compound, space group, case, measured, method, mean atomic volume [Å³/atom]
CaCu2SiS4, "I-42m, #121", -0.8% axial strain in the [100] direction, -, LDA, 18.7
β-gallium(III) selenide, "Cc, #9", -, volume = 24.56 Å³/atom (diffraction), PET-OMAD-S+D3(BJ) (machine-learned potential), 23.0
chalcopyrite AgTlSe2, "I-42d, #122", -, AgTlSe2 (P-31m): volume = 28.01 Å³/atom (diffraction), PBEsol+D3(BJ), 27.4
SrCdS2O8, "P-3m1, #164", -, -, r2SCAN, 14.5
InGaS2Se, "Cm, #8", biaxially strained by +2.25% in the (001) plane, -, HSE06, 26.3
In3GaAsSb3, "R3m, #160", -, -, LDA, 30.7
perovskite-type SmRh3B, -, -, volume = 14.76 Å³/atom (diffraction), PET-OMat-S (machine-learned potential), 15.1
CsRbAuCl, "R3m, #160", -, -, r2SCAN, 42.1
Ti3TaN, "Pm-3m, #221", -, -, HSE06, 14.3
Pd2CuSn4, "R-3m, #166", -, -, BEEF-vdW, 22.2
TlSiS3, "P-31m, #162", biaxially strained by +1.5% in the (0001) plane, -, LDA, 21.7
ScRhGaAl4, "P4/mmm, #123", -, -, PBEsol, 16.6